Calculated properties

cobalt manganese titanium antimonide (Co₄Mn₂TiSb) [#123], 1 + 1 superlattice / DFT (PBE) / atomic volume 13.0 Å3/atom
PbSiSnGe [Pm], 1 + 1 superlattice / PET-OMAD-S (machine-learned potential) / atomic volume 29.0 Å3/atom
Bi₂Cu₂InPd₂Sn [#156], 2 + 2 superlattice / PET-MAD-S 1.6 (machine-learned potential) / atomic volume 20.6 Å3/atom
AsGa₃P₂ [#8] / MACE-MPA-0 (machine-learned potential) / atomic volume 21.9 Å3/atom
zinc cadmium mercury sulfide (ZnCdHg₂S₄) [#6], 2 + 2 superlattice / PW91 / atomic volume 25.1 Å3/atom
AsCd₄Cl₂P [#6], 2 + 2 superlattice / PET-MAD-S 1.6 (machine-learned potential) / atomic volume 28.5 Å3/atom
C₆GeHfSi₄ [#156], 1 + 1 superlattice / DFT (PBEsol) / atomic volume 11.5 Å3/atom
Al₂Co₂NbPt₂Ti [#47], 1 + 1 superlattice / DFT (PBEsol) / atomic volume 13.8 Å3/atom
HgSTeZn [#156] / Stillinger-Weber (force field) / atomic volume 26.6 Å3/atom
Re3Ga [I4/mmm] / DFT (PBEsol) / atomic volume 14.4 Å3/atom
orthorhombic BaO₃Ti / DFT (PBEsol) / atomic volume 12.8 Å3/atom; vs experimental value: volume = 12.87 Å³/atom (diffraction)
CaO₆ReScSr [#166], 2 + 2 superlattice / DFT (PBEsol) / atomic volume 12.5 Å3/atom
barium strontium tungsten oxide (BaSrW₂O₆) [#123] / PET-OMat-S (machine-learned potential) / atomic volume 14.2 Å3/atom
C₂Ge₂NbSiSn₂ [#156], 1 + 1 superlattice / PET-MAD-S 1.6 (machine-learned potential) / atomic volume 19.0 Å3/atom
lanthanum cobalt nickel germanide (LaCoNiGe₂) [#129], 1 + 1 superlattice / vdW-DF-C09 / atomic volume 17.0 Å3/atom
ZrSe2 [P-3m1] / GFN1-xTB (tight binding) (remark: doubtful: it relaxed to a cell whose proportions differ from the given one's by over 8%) / atomic volume 24.4 Å3/atom